{"compound": "Fe3Al (triiron aluminide)", "space_group": "Fm-3m", "method": "GGA-PBE", "density of states within about 0.4 eV of the Fermi level [states/eV per atom]": 0.962, "spin polarisation near the Fermi level [%]": -36.03, "largest spin moment on one atom [μB]": 2.362, "experiment": "ordered moment 2.18 μB (for Fe)"}